## LiMnAlF6 (P-31c)
r2SCANh results
r2SCANh band gap: 6.16 eV
r²SCANh direct–fundamental gap difference: 0.00 eV

## orthorhombic potassium ferrate(V) (K3FeO4) (Pnma, #62)
r2SCANh results
r2SCANh band gap: 1.62 eV

## fresnoite-type K2V3O8
r2SCANh results
r2SCANh band gap: 2.38 eV
r²SCANh direct–fundamental gap difference: 0.00 eV
experiment: optical gap 0.5 eV (in the basal plane, ab-plane reflectance with Kramers-Kronig analysis)

## monoclinic BaV4O9 (P2/c, #13)
r2SCANh results
r2SCANh band gap: 1.86 eV
r²SCANh direct–fundamental gap difference: 0.00 eV